Computed values

1. LaIr4Zn8 (C2/m): vdW-DF-C09 density of states within about 0.4 eV of the Fermi level 0.405 states/eV per atom
2. Ti6Sn2O (Fm-3m): SevenNet-l3i5 (machine-learned potential) lowest optical phonon at the zone centre (negative if imaginary) 98.27 cm⁻¹
3. TiNbGaC (P6_3mc), neutral Vac_Ga, 32 atoms/cell: DFT-PBEsol density of states within about 0.4 eV of the Fermi level 0.424 states/eV per atom
4. LaTlSeTe (R3m): DFT (LDA) mean electron mass 1.15 electron masses
5. Y6ZnSe5 (C2/m), neutral Se vacancy (site 3 of 3), 36-atom cell, from the pure elements: DFT (LDA) (remark: doubtful: it includes the strain energy of another functional's geometry) defect formation energy 4.66 eV
6. ordered Sn0.5Si0.5SSe (P-1): MS1 (remark: doubtful: the gap is so narrow that the bands may be crossed or inverted) calculated band gap 0.11 eV
7. triclinic bismuth orthotantalate, Ge_O (site 8 of 8), 1 of 16 replaced: LAK calculated widest gap near the Fermi level 1.531 eV, calculated gap between filled and empty levels 1.531 eV [observed: undoped BiTaO4 (P-1): band gap = 3.06 eV (powder, UV-vis diffuse reflectance)]
8. HfZrMo2Si2 (Pmn21): r2SCAN+SOC (remark: doubtful: it includes the strain energy of another functional's geometry) energy of formation -0.75 eV per atom
9. Cs2CaZn2SeS3 (Cm): DFT (r2SCAN) hole mass (harmonic mean over directions) 0.791 m_e, shear modulus (Hill average) 18.38 GPa, Young's modulus (Hill average) 46.10 GPa, energy of mixing from Cs2CaZn2S4 and Cs2CaZn2Se4 in the C2/m structure 0.581 meV/atom, Poisson's ratio (Hill average) 0.254, longitudinal speed of sound in a polycrystal 3.689 km/s
10. CaLaCd2 (Fm-3m), Sc substituting for Ca, 25% Sc: DFT-PBEsol density of states within about 0.4 eV of the Fermi level 0.810 states/eV per atom
11. ordered Ba0.5Sr0.5Rh3Zn2 (P6/mmm): BEEF-vdW density of states within about 0.4 eV of the Fermi level 1.170 states/eV per atom, highest zone-centre vibration of the computed cell 263.3 cm⁻¹, energy of mixing from SrRh3Zn2 and BaRh3Zn2 in the P6/mmm structure 3.120 meV/atom
12. double perovskite MgLa2GeO6, Ir_Mg, 1 of 4 replaced: r2SCAN+D3(BJ)-ATM calculated widest gap near the Fermi level 2.073 eV, calculated gap between filled and empty levels 0.000 eV